Simulation summary

formula, symmetry, method, bulk modulus B [GPa], experiment
MnAlSi, I4mm, r²SCAN, 188, -
orthorhombic Ru4AlGe3, "Pmmm, orthorhombic", r²SCAN, 234, -
orthorhombic AcRu2Ge2, "Fddd, orthorhombic", r²SCAN, 122, -
rhombohedral ordered InTe0.5Se0.5, "R3m, rhombohedral", r2SCAN+rVV10, 26, -
Mg10Mn3O16, Pmmm, r2SCAN+U, 144, -
tetragonal BaSr2La2ThTe6, "P-4m2, tetragonal", r2SCAN+rVV10, 50, -
ReIr3Pt2, P2/m, r²SCAN, 337, -
rhombohedral MgSO4, "R-3c, rhombohedral", r²SCAN, 97, MgSO4 (Cmcm): bulk modulus 64.11 GPa (neutron powder diffraction to 6.4 GPa at room temperature)
ZrFeCo, Imma, r²SCAN, 146, -
monoclinic LiAg2SbSeS3, "Cm, monoclinic", r2SCAN+rVV10, 43, -
rutile CrO2, "P4_2/mnm, tetragonal", PBEsol, 258, "bulk modulus 235 GPa (powder, high-pressure X-ray diffraction)"
LaPdGe, P63/mmc, r²SCAN, 91, -